Nb3Mo3PtAl (Pmm2) | PET-MAD-S 1.6 (machine-learned potential) (remark: without LO-TO splitting) | highest zone-center phonon frequency 322 cm-1
ReO3-type ScF3 | r2SCAN | bulk modulus 94 GPa; vs lab value: bulk modulus = 60 GPa (powder, high-pressure diffraction in silicone oil)